DFT results

At the DFT (PBEsol) level, HfGeO4 (#13) shows a volume of 12.1 Å³/atom. Measurements on HfGeO4 (I41/a) find a volume of 10.34 Å³/atom (diffraction).

At the DFT (PBEsol) level, HfLaNO2 (#51) (remark: without LO-TO splitting) shows an ω_max(Γ) of 905 cm^-1.

At the DFT (PBE) level, Sn2GeTe3 (P-3m1) (-1.2% uniaxial strain along [1-100]) shows an elastic strain energy of 0.852 meV per atom and a stress along the uniaxial loading direction (positive for tension) of -0.642 GPa.

At the r2SCAN meta-GGA level, Ni2CoIrSi4 (#6) ((001) biaxial strain, ε_∥ = +3%, ε_⊥ = 0) shows a density of states within about 0.2 eV of the Fermi energy of 0.348 states/eV per atom.

According to DFT (PBE), TiHfO4 (#113) (uniaxial strain ε = +0.5% along [100]) has a volume of 11.7 Å³/atom.

At the r2SCAN meta-GGA level, Al2In3P5 (#160) shows a volume of 23.6 Å³/atom.

At the DFT (PBE) level, SnGe2Te3 (P-3m1) shows a calculated bandgap energy of 0.25 eV.

At the rev-vdW-DF2 level, SnSi5Ge6 (#8) (remark: doubtful: it includes the strain energy of another functional's geometry) shows a ΔE_f of 0.08 eV atom⁻¹.

According to SevenNet-l3i5 (machine-learned potential), ZnSiN2 (#156) has an arithmetic mean of the Voigt and Reuss shear moduli of 79.78 GPa, a Young's modulus E in the Hill approximation of 208.5 GPa, a single-crystal elastic constant C11 of 295.9 GPa, a single-crystal elastic constant C12 of 141.2 GPa, a single-crystal elastic constant C13 of 101.1 GPa and a single-crystal elastic constant C33 of 341.9 GPa.

At the HSE06@PBE level, AgLiCl2 (#166) (+1.6% [1-100] uniaxial strain, lateral dimensions fixed) shows a calculated minimum direct band gap of 4.536 eV.

At the DFT (PBEsol) level, CrGeSeTe (#160) shows a net magnetization of 1.00 Bohr magnetons per atom.

At the r2SCAN meta-GGA level, CdPb3SeTe3 (#47) shows a ΔE_f of -0.51 eV atom⁻¹.